Calculated properties

We ran r²SCAN, for the best-conducting or the mean polarisation on ScAg3 (Pmmn) (remark: above a zero of ε1 at 2.92 eV that is too damped to count) and found that its ħω_p of the lowest plasmon (most conductive polarisation or polarisation average) is 9.65 eV.
We ran r²SCAN+rVV10 on Y3Si4 (Cmcm) and found that its ρ_calc is 4.40 g/cm^3, its energy above the convex hull of competing phases is 43 meV atom⁻¹, its cohesion energy is 5.40 eV per atom and its electronic density of states at the Fermi level N(E_F) is 0.29 per eV per atom.
We ran PBEsol on Fe5Pd (P4/mmm) and found that its ρ_ph(300 K) along the most conductive axis is 18.03 μΩ·cm, its average transport spin polarization P (phonon scattering only) is 84 %, its absolute value of the average spin polarisation of the phonon-limited current is 84 % and its maximum current spin polarization in any direction (electron–phonon scattering only) is 86 %.
We ran PBEsol on the (110) surface plane of Li2PtIn (F-43m) and found that its E_surf is 1.0 J/m².
When alpha-Ga4GeO8 (C2/m) is calculated with Boltzmann equation in r²SCAN, the off-diagonal share of κ_lat at 300 K with the r2SCAN meta-GGA is 2.36 %, the ratio of largest to smallest principal lattice thermal conductivity at 300 K from the phonon Boltzmann equation at the r²SCAN level is 2.42, the lattice thermal conductivity along the least conductive direction at 300 K (BTE, r2SCAN) is 9.29 W/mK, the mean relative phonon linewidth at 300 K (r2SCAN) is 1.4 % and the average κ_L at 300 K (BTE, r2SCAN) is 15.00 W/mK.
We ran HSEsol on CdSnGeAsP (P1) and found that its calculated band gap is 0.0 eV.
When Ca5Ge3O11 (P-1) is calculated with Boltzmann equation in r²SCAN, the Wigner coherence term as a fraction of the total lattice thermal conductivity at 300 K (r2SCAN, Boltzmann transport) is 33.27 %, the ratio of largest to smallest principal lattice thermal conductivity at 300 K from the phonon Boltzmann equation at the r²SCAN level is 1.51, the lattice thermal conductivity along the least conductive direction at 300 K (BTE, r2SCAN) is 1.55 W/mK, the ⟨Γ/ω⟩ (phonon BTE, r2SCAN, 300 K) is 3.14 % and the Tr(κ_L)/3 (r2SCAN, T = 300 K) is 2.03 W/mK.
When YCu3Ru4O12 (Im-3) is calculated with r²SCAN, the ρ_calc is 7.10 g/cm^3, the energy above the convex hull of competing phases is 51 meV atom⁻¹, the cohesion energy is 5.11 eV per atom and the electronic density of states at the Fermi level N(E_F) is 0.39 per eV per atom.
When AgInTeSe (I212121) is calculated with AMSET without the carriers' screening of phonons (r²SCAN's bands fitted to HSE06's, with spin-orbit coupling), the hole mobility at 300 K (AMSET) is 61 cm²/Vs, the peak thermoelectric power factor (PF) for holes calculated with AMSET at 300 K is 9.2 μW/(cm K²), the AMSET thermopower at 300 K for 10¹⁹ cm⁻³ hole doping is 284 μV K⁻¹, the figure of merit zT at 300 K and optimal hole doping, using an assumed value of κ_l is 0.22, the AMSET hole mobility along the second-best axis at 300 K is 64 cm²/Vs and the 1/τ_POP (holes, pure crystal, 300 K) is 43.3 per ps.
We ran HSE06 on BiNbO4 (Pbcn) and found that its calculated direct band gap is 3.68 eV and its calculated band gap with SOC is 3.18 eV. Experiment gives BiNbO4 (P-1) a band gap of 3.36 eV (powder, diffuse reflectance). Experiment gives BiNbO4 (phase not stated) a band gap of 3.5 eV.
We ran r²SCAN on the (001) surface of Ba3In2O5F2 (I4/mmm) and found that its E_surf is 0.3 J/m².
When Zn3SeS2 (Cc) (temperature: 900, bands: hse06, carriers: holes, doping: 19) is calculated with AMSET without the carriers' screening of phonons (r²SCAN's bands fitted to HSE06's, without spin-orbit coupling), the AMSET thermopower at 900 K for 10¹⁹ cm⁻³ hole doping is 540 μV K⁻¹, the peak thermoelectric power factor (PF) for holes calculated with AMSET at 900 K is 19.7 μW/(cm K²), the peak thermoelectric power factor (PF) for holes along the most favorable axis calculated with AMSET at 900 K is 21.0 μW/(cm K²), the ratio of the maximum p-type power factor along the best axis to the worst-axis power factor at the same carrier concentration (AMSET, 900 K) is 1.2 and the figure of merit zT at 900 K and optimal hole doping, using an assumed value of κ_l is 1.03.
When dihafnium nitride (Pnnm) is calculated with r²SCAN, the ΔE_f is -1.4 eV per atom.
When β-copper tetraborate is calculated with r²SCAN+U, the max. atomic moment is 0.75 Bohr magnetons, the saturation magnetization is 0.00 T and the ferromagnetic stabilization energy relative to the lowest competing magnetic order is -7 meV per magnetic atom.
When Ba3B2S6 (C2/c) is calculated with r²SCAN, the highest principal lattice thermal conductivity (LTC) at 300 K from an r2SCAN phonon BTE calculation is 1.59 W/mK.
We ran derived from AMSET without the carriers' screening of phonons (r²SCAN's bands fitted to HSE06's, with spin-orbit coupling), and from the phonons' Boltzmann equation (r²SCAN) on Lu2S3 (R-3c) and found that its dimensionless figure of merit at 600 K, optimized over hole concentration, with the phonon thermal conductivity scaled from 300 K is 0.073.